Task: estimate the DFT-HSE06 result for SnSi2 (space group I-4m2) (+0.8% biaxial strain in the (110) plane).
Answer: calculated electronic band gap 0.89 eV

Q: What does DFT-PBEsol give for FeGeMn (space group P6<sub>3</sub>/mmc) (+2.25% shear deformation between [1-100] and [0001])?
A: The mean nearest-neighbour (NN) spacing is 2.388 Å, the shortest center-to-vertex distance in the Mn coordination polyhedron is 2.485 Å and the longest Mn bond length in the first coordination shell is 2.676 Å.

Experimentally, Cu3Sn (Pmmn) has a = 4.32, b = 5.49, c = 4.74 Å (diffraction, on the paper's own axes) and a density of 8.9 g/cm³ (orthorhombic Cu3Ti type).
Task: estimate the DFT-PBEsol result for ε-Cu3Sn (space group Pmmn).
Answer: cell length a 4.266 Å, unit cell dimension b 5.436 Å, cell parameter along the c axis 4.773 Å, mass density 9.280 g/cm³ and mean nearest-neighbour (NN) spacing 2.597 Å

Task: estimate the PBE+D3(BJ) result for ordered SnS<sub>1.5</sub>Se<sub>0.5</sub> (space group P3m1).
Answer: mass density 4.901 g/cm³, mean nearest-neighbour (NN) spacing 2.612 Å, cell length a 3.712 Å, cell parameter along the c axis 11.72 Å and mean bond length between the Sn site and its 6 nearest neighbours 2.620 Å

Task: estimate the DFT-PBEsol result for VZn2Al (space group P4/mmm) (-1% biaxial strain in the (100) plane).
Answer: atomic volume 13.3 Å³ per atom

Measurements on V3Si (Pm-3n) find a volume of 13.30 Å³/atom (diffraction).
Q: What does DFT-PBEsol give for A15 V3Si (space group Pm-3n)?
A: The atomic volume is 12.7 Å³ per atom.

Task: estimate the SevenNet-l3i5 (machine-learned potential) result for wurtzite indium(III) arsenide ((11-20) in-plane biaxial strain of +2.4%).
Answer: E<sub>strain</sub> 8.995 meV/atom and average in-plane stress (σ<sub>xx</sub> + σ<sub>yy</sub>)/2 (tensile > 0) 2.018 GPa

Q: What does rev-vdW-DF2 give for MoSeTe (space group P-6m2) (remark: doubtful)?
A: The direction-averaged hole mass m<sub>h</sub> (harmonic mean) is 0.905 m₀.

Task: estimate the PET-OMAD-S (machine-learned potential) result for In2PAs (space group P-4m2).
Answer: lowest zone-centre optic mode frequency (negative when imaginary) 57.82 cm-1

Q: What does DFT-r2SCAN give for Al<sub>3</sub>B<sub>3</sub>N<sub>8</sub>Y<sub>2</sub> (space group Pm) (with the lattice vectors of In<sub>2</sub>Al<sub>3</sub>B<sub>3</sub>N<sub>8</sub>)?
A: The electron band mass is 1.36 m₀.

Task: estimate the DFT (LDA) result for ordered In<sub>0.5</sub>Ga<sub>0.5</sub>P (space group P3m1) (with the lattice vectors of InGaAs<sub>2</sub>).
Answer: lowest zone-centre optic mode frequency (negative when imaginary) 69.68 cm-1

Task: estimate the SevenNet-l3i5 (machine-learned potential) result for Zr7NbC4 (space group R3m).
Answer: single-crystal elastic constant C44 38.27 GPa

Q: What does DFT-PBEsol give for FeNiPdPt (space group Pmmm) (uniaxial strain ∥ [001]: +2%)?
A: The DOS within ~0.2 eV of E<sub>F</sub> is 0.819 states/eV per atom, the Fermi velocity averaged over the Fermi surface is 3.076 10⁵ m/s, the spin polarization near E<sub>F</sub> is -58.36 % and the maximum local spin moment is 3.285 μB.

Q: What does DFT-PBEsol give for Zn4S3Se (space group Pm) (-0.75% uniaxial strain along [001])?
A: The direction-averaged hole mass m<sub>h</sub> (harmonic mean) is 0.394 m₀, the E<sub>strain</sub> is 0.346 meV/atom and the σ (uniaxial, tension positive) is -0.670 GPa.

Task: estimate the DFT-PBEsol result for Ga<sub>2</sub>InO<sub>6</sub>Sc (space group Cm) ((001) in-plane biaxial strain of +2%).
Answer: electron band mass 0.29 m₀

Task: estimate the DFT-PBE result for a sheet of AsSbSeTe2 (+1.5% biaxial strain in its plane) (remark: without LO-TO splitting).
Answer: highest-frequency Γ mode without LO–TO splitting 192 cm-1

Q: What does DFT-PBEsol give for a sheet of WTiSe3Te (+0.75% biaxial strain in its plane) (remark: doubtful)?
A: The E<sub>vac</sub> − E<sub>F</sub> is 5.52 eV.

Task: estimate the DFT-PBE result for monoclinic CoSb2 (space group P21/c) (+1% uniaxial strain along [100]).
Answer: atomic volume 20.5 Å³ per atom

Task: estimate the DFT-PBE result for BiGa<sub>2</sub>LaO<sub>6</sub> (space group R3).
Answer: atomic volume 12.4 Å³ per atom

Task: estimate the PBE+D3(BJ) result for Hg<sub>2</sub>IP (space group R3m) (+2.4% strain along [11-20], no Poisson relaxation).
Answer: E<sub>strain</sub> 2.996 meV/atom and σ (uniaxial, tension positive) 1.321 GPa

Q: What does PET-OMat-S (machine-learned potential) give for Na2BaSi4 (space group Ima2)?
A: The lowest zone-centre optic mode frequency (negative when imaginary) is 15.33 cm-1.

Q: What does mBJ give for B<sub>2</sub>O<sub>7</sub>PbSc<sub>2</sub> (space group R32) (uniaxial strain ∥ [0001]: -2%)?
A: The calculated electronic band gap is 5.63 eV.

Q: What does optB88-vdW give for KNbO3 (space group P4mm)?
A: The calculated lowest direct bandgap is 2.312 eV.

Task: estimate the SCAN result for Cu<sub>7</sub>MnSb<sub>4</sub> (space group Amm2) (remark: doubtful: it includes the strain energy of another functional's geometry).
Answer: enthalpy of formation -0.01 eV atom⁻¹

Q: What does DFT-PBEsol give for FeMg<sub>3</sub>O<sub>8</sub>Si<sub>2</sub> (space group Pmc2<sub>1</sub>) ((001) in-plane biaxial strain of +2%)?
A: The atomic volume is 10.7 Å³ per atom.

Task: estimate the EAM (force field) result for Co<sub>4</sub>Fe<sub>3</sub>Pd<sub>4</sub>Pt (space group Pmm2) ((010) in-plane biaxial strain of -2.25%).
Answer: atomic volume 12.7 Å³ per atom

Q: What does SCAN give for CeCuZn (space group Imm2)?
A: The atomic volume is 19.0 Å³ per atom.

Q: What does PET-OMAD-S (machine-learned potential) give for ordered SnS<sub>1.25</sub>Se<sub>0.75</sub> (space group Cm) (remark: without LO-TO splitting)?
A: The highest-frequency Γ mode without LO–TO splitting is 302 cm-1.

Q: What does PET-OMAD-S+D3(BJ) (machine-learned potential) give for ordered GaSe<sub>0.875</sub>S<sub>0.125</sub> (space group P3m1) (under 1 GPa)?
A: The atomic volume is 22.0 Å³ per atom.

Q: What does revTPSS give for Si3GeN4SeO (space group P1) (-0.75% biaxial strain in the (100) plane)?
A: The calculated electronic band gap is 3.88 eV.

Q: What does DFT-r2SCAN give for C<sub>6</sub>PbSi<sub>5</sub> (space group P31m)?
A: The calculated electronic band gap is 2.39 eV.

Q: What does DFT-r2SCAN give for LiAgAu2I8 (space group P-1) (remark: doubtful: the gap is so narrow that the bands may be inverted)?
A: The electron band mass is 0.78 m₀.